Computed values

| formula | symmetry | case | theory | volume [A^3/atom] | measured |
|---|---|---|---|---|---|
| MoRu3 | I4/mmm, no. 139 | - | MACE-MPA-0 (machine-learned potential) | 14 | - |
| Cu2ZnSnS2Se2 | Fmm2, no. 42 | - | PET-MAD-S 1.6 (machine-learned potential) | 21 | - |
| Pb4SnSe2Te3 | R3m, no. 160 | - | PBEsol | 31 | - |
| Nb4W | R-3m | - | HSE06 | 17 | - |
| SrPtSn2Si | I4mm, no. 107 | - | MS1 | 23 | - |
| BaReF6 | R-3, no. 148 | - | PBEsol | 23 | - |
| WZ aluminium arsenide | - | - | r2SCAN | 23 | AlAs (F-43m): volume = 22.67 Å³/atom (diffraction) |
| LaAuSn | F-43m, no. 216 | - | PBEsol | 27 | - |
| ordered In0.25Ga0.75As | Cm, no. 8 | - | PBEsol | 24 | - |
| HfPt2Ga | P63/mmc, no. 194 | +1.5% (11-20) biaxial strain | PET-OMAD-S (machine-learned potential) | 17 | - |
| Cs2AgIrCl6 | Fm-3m, no. 225 | - | PBEsol | 25 | - |
| Hf3Ni2IrCu3Al3 | Imm2, no. 44 | - | r2SCAN+rVV10 | 14 | - |